compound & symmetry & system & functional & remark & result & lab value \\
\hline
rhombohedral HfZr$_{3}$N$_{4}$ & R$\bar{3}$m & uniaxial strain ε = -2.25% along [0001] & DFT-PBEsol & - & lattice constant a 3.228 Å; lattice constant c 30.81 Å; density 9.105 g/cm³; mean distance to the nearest neighbour 2.253 Å; shortest distance from Hf to its first shell of neighbours 2.234 Å; longest distance from Hf to its first shell of neighbours 2.234 Å & - \\
Pb2SSe & R-3m & +0.75% biaxial strain in the (0001) plane & DFT (LDA) & - & theoretical band gap 0.3 eV & unstrained PbS0.5Se0.5 (alloy, Fm-3m): band gap = 0.33 eV (300 K) \\
rhombohedral InGaO$_{3}$ & R$\bar{3}$ & - & SevenNet-l3i5+D3(BJ) (machine-learned potential) & - & volume 11 Å³ per atom & InGaO3 (P63/mmc): volume = 11.42 Å³/atom (diffraction) \\
monoclinic PtNi$_{3}$Si$_{4}$ & Pm & -0.5% (001) biaxial strain & DFT-PBE & - & volume 13 Å³ per atom & - \\
tetragonal strontium stannate & I4/mcm & under 7.5 GPa pressure & MACE-MPA-0 (machine-learned potential) & - & enthalpy relative to the Pm-3m structure -43.12 meV/atom & - \\
orthorhombic HfZrTi$_{2}$Se$_{8}$ & Pmm2 & - & DFT-HSE06 & - & theoretical band gap 0.0 eV & - \\
monoclinic PdNiSi$_{2}$ & P2$_{1}$/m & - & DFT-PBE & - & density of states within about 0.2 eV of the Fermi level 0.324 states/eV per atom & - \\
perovskite-type RbNbO3 & Amm2 & - & DFT-PBEsol & - & elastic Debye temperature 423.3 K & - \\
Y2Al5In & I4/mmm & - & DFT-PBE & - & elastic constant C33 146.2 GPa; elastic constant C44 54.29 GPa; Poisson's ratio (Hill average) 0.188; longitudinal speed of sound in a polycrystal 5.758 km/s; transverse speed of sound in a polycrystal 3.569 km/s; elastic Debye temperature 429.6 K & - \\
corundum-type indium(III) oxide & R$\bar{3}$c & - & DFT-PBE & - & mean electron mass 0.14 electron masses & In2O3 (Ia-3): electron mass = 0.3 m_e (density-of-states) \\
orthorhombic Sn$_{2}$SiGeO$_{8}$ & Pmmm & - & DFT-PBEsol & - & lattice constant a 3.009 Å; lattice constant b 6.415 Å; lattice constant c 6.536 Å; density 6.136 g/cm³; mean distance to the nearest neighbour 1.906 Å & - \\
CoCu2Al6 & P-3m1 & - & PET-OMat-S (machine-learned potential) & without LO-TO splitting & top optical phonon 316 cm⁻¹ & - \\